CdC2O4·3H2O (P-1): theory against experiment

Volume
- calculated, r2SCAN+rVV10: 9.34 Å³/atom
- expt.: 9.67 Å³/atom (100 K, diffraction)